Computed values

ordered Hf0.5Zr0.5S1.5Se0.5 (space group Pm) by rVV10 (remark: without LO-TO splitting) → maximum zone-center phonon frequency (no LO-TO splitting) 305 cm^-1
Ti2N2O (space group Cmc2_1) by HSE06 (remark: doubtful) → hole conductivity effective mass (directional harmonic mean) 1.884 m0
ordered Mg0.2Zn0.8Te0.8Se0.2 (space group I-4) by PBEsol → mean high-frequency relative permittivity 8.052, long-wavelength index of refraction (isotropic average) 2.837
ordered ZnS0.75Te0.25 (space group Cm) by PET-MAD-S 1.6 (machine-learned potential) → polycrystalline shear modulus in the Voigt-Reuss-Hill approximation 30.20 GPa, Hill-averaged Young's modulus 78.55 GPa, Hill-averaged Poisson ratio 0.300, aggregate compressional wave velocity V_P 4.778 km s⁻¹, speed of sound (shear waves, polycrystal) 2.553 km s⁻¹, Θ_D (elastic) 304.2 K
ordered ZnSn0.5Si0.5P2 (space group I-4) by MACE-MPA-0 (machine-learned potential) → average volume per atom 21.5 Å³ per atom
Al5N3As2 (space group R3m), on the lattice of Ga5N3As2 by HISS → calculated band gap E_g 0.00 eV
Na2MgH4 (space group I4/mmm) by WC (remark: without LO-TO splitting) → maximum zone-center phonon frequency (no LO-TO splitting) 1498 cm^-1
Co2AlSi (space group Fm-3m), -0.8% biaxial strain in the (110) plane by r2SCAN → calculated band gap E_g 0.00 eV
AlGa2PAs2 (space group I-4m2), +3% uniaxial strain along [100] by r2SCAN+D4 → frequency of the lowest Γ-point optical mode (negative values denote imaginary frequencies) 88.65 cm^-1, mean high-frequency relative permittivity 9.707, long-wavelength index of refraction (isotropic average) 3.116
W3TiC4 (space group P-6m2) by PBEsol → average volume per atom 10.3 Å³ per atom
ordered In0.75Ga0.25SbSe (space group Cm) by PET-OMAD-S+D3(BJ) (machine-learned potential) → polycrystalline shear modulus in the Voigt-Reuss-Hill approximation 13.03 GPa, Hill-averaged Young's modulus 33.43 GPa, ω_max(Γ) of the simulation cell 237.1 cm^-1, E_mix (ref. InSbSe and GaSbSe, both Pm) 5.874 meV/atom, Hill-averaged Poisson ratio 0.282
Mg2Cd2BeTe5 (space group R3m) by PET-OMAD-S (machine-learned potential) → polycrystalline shear modulus in the Voigt-Reuss-Hill approximation 13.77 GPa, Hill-averaged Young's modulus 37.04 GPa, second-order elastic constant C11 58.54 GPa, second-order elastic constant C12 29.78 GPa, second-order elastic constant C13 27.24 GPa, second-order elastic constant C33 74.32 GPa
InB3N4 (space group P-43m), at 12 GPa by M06-SX → calculated lowest direct bandgap 5.103 eV
La3GeTe2 (space group P-3m1) by r2SCAN → D_calc 6.163 g/cm3, mean nearest-neighbor separation 3.163 Å, a-axis lattice constant 4.530 Å, c-axis length 11.29 Å, average La-site bond length (6 nearest neighbors) 3.225 Å
SrCdOTe (space group P6_3mc) by SevenNet-l3i5 (machine-learned potential) → formation energy per atom -1.53 eV/atom
CdPdNiIn (space group F-43m), on the lattice of MgPdNiIn by SOGGA11 → calculated band gap E_g 0.00 eV
AlB2-type ZrB2 (space group P6/mmm) by MS1 → average volume per atom 10.2 Å³ per atom; vs expt.: volume = 10.18 Å³/atom (diffraction)
ordered PdSe0.75S1.25 (space group P3m1) by LDA (remark: doubtful: it includes the strain energy of another functional's geometry) → formation energy per atom -0.37 eV/atom
Nb2O2IBr3 (space group P1), +2% uniaxial strain along [010] by rVV10 → energy difference ΔE with respect to the unstrained lattice 2.539 meV/atom, σ_uniaxial (tensile > 0) 1.667 GPa
Ba2Nb2O7 (space group C2/m), +3% uniaxial strain along [010], other dimensions held by r2SCAN → energy difference ΔE with respect to the unstrained lattice 3.667 meV/atom, σ_uniaxial (tensile > 0) 1.907 GPa
cadmium(II) sulfide (CdS) (space group R3m) by HSE06 (remark: doubtful: it includes the strain energy of another functional's geometry) → formation energy per atom -0.79 eV/atom; vs expt.: CdS (α, wurtzite, P63mc): formation enthalpy = -34.5 kcal/mol (298 K)
Ti2Pb (space group P63/mmc) by PET-OMat-S (machine-learned potential) → formation energy per atom -0.03 eV/atom
Ni3Ag (space group Pmm2) by HISS (remark: doubtful: the cell isn't fully relaxed) → average volume per atom 13.9 Å³ per atom
NiAs-type TiAs (space group P63/mmc), at 2 GPa by PBEsol → basal-plane resistivity due to electron-phonon scattering at 300 K 49.24 μΩ cm, phonon-limited electrical resistivity ρ_c at 300 K 24.53 μΩ cm, total EPC strength λ 0.345, electron mean free path at 300 K 3.646 nm